Simulation summary

Q: What does hybrid DFT (HSE06) give for ZnMg₅SSe₅ (No. 146)?
A: The calculated direct gap E_g,dir is 3.520 eV and the hole effective mass (harmonic mean over directions) is 0.553 mₑ.

Task: estimate the rVV10 result for GeIF₃ (No. 36) (under 3 GPa).
Answer: calculated direct gap E_g,dir 1.835 eV

Experiment gives CO2 (Pa-3) at ambient pressure a volume of 14.82 Å³/atom (150 K, diffraction).
Task: estimate the DFT-LDA result for CO₂ (No. 136) (under 2 GPa).
Answer: mean atomic volume 11.2 Å3/atom

Q: What does DFT (r2SCAN) give for Ti₂BaO₅ (No. 62) (ε = +1.6% along [010], all other strain components zero)?
A: The hole effective mass (harmonic mean over directions) is 3.286 mₑ, the energy difference ΔE with respect to the unstrained lattice is 2.279 meV atom⁻¹ and the axial stress under uniaxial loading (tensile positive) is 3.705 GPa.